- NbNO5 (space group P4/nmm): PBEsol cell volume per atom 10.6 Å³ per atom
- rock-salt indium(III) nitride (space group Fm-3m, #225), +0.75% isotropic strain within the (001) plane: PBE cell volume per atom 13.2 Å³ per atom [lab value: unstrained InN (P63mc): volume 15.39 Å³/atom (diffraction)]
- ordered Nb₀.₂₅Ta₀.₇₅Si (space group Pmmm, #47): r2SCAN cell volume per atom 15.7 Å³ per atom
- ordered MoS₁.₅Se₀.₅ (space group P3m1, #156), +0.5% uniaxial strain parallel to [11-20]: PET-MAD-S 1.6+D3(BJ) (machine-learned potential) cell volume per atom 18.5 Å³ per atom
- In₄GaAl₂P₇ (space group R3m, #160), -1% uniaxial strain parallel to [0001]: MACE-MPA-0+D3(BJ) (machine-learned potential) cell volume per atom 23.3 Å³ per atom
- ordered Sn₀.₅Ge₀.₅Se (space group Pmn2₁, #31), +1.2% isotropic strain within the (010) plane: rev-vdW-DF2 cell volume per atom 25.9 Å³ per atom
- Mg4ZnO5 (space group R-3m), -1% uniaxial strain along [0001]: PBEsol cell volume per atom 9.4 Å³ per atom
- L12 Au₃Ni (space group Pm-3m, #221), under 2 GPa: PBE cell volume per atom 16.0 Å³ per atom
- Ga₂InBN₄ (space group Pm, #6): GFN1-xTB (tight binding) cell volume per atom 11.8 Å³ per atom
- Cr2AlBi (space group P21), +3% biaxial strain in the (001) plane: LDA cell volume per atom 15.8 Å³ per atom
- YLu₂ScO₆ (space group R3, #146), -0.5% isotropic strain within the (11-20) plane: PBEsol cell volume per atom 13.9 Å³ per atom
- ordered Mg₀.₅Zn₀.₅O (space group C2/m, #12), +2% uniaxial strain parallel to [010]: rigid-ion Morse (force field) cell volume per atom 9.4 Å³ per atom
- hcp zinc metal, under 15 GPa: PBEsol cell volume per atom 12.4 Å³ per atom [lab value: Zn (P63/mmc) at ambient pressure: volume 15.21 Å³/atom (diffraction)]
- ordered Hf₀.₅Zr₀.₅S₂ (space group I-4m2, #119): PBEsol cell volume per atom 22.7 Å³ per atom
- Y₂CoAgBi₂ (space group R3m, #160), +1% isotropic strain within the (0001) plane: MACE-MPA-0 (machine-learned potential) cell volume per atom 25.0 Å³ per atom
- InVSe4 (space group P21/c), spins ferromagnetic: PBEsol cell volume per atom 21.0 Å³ per atom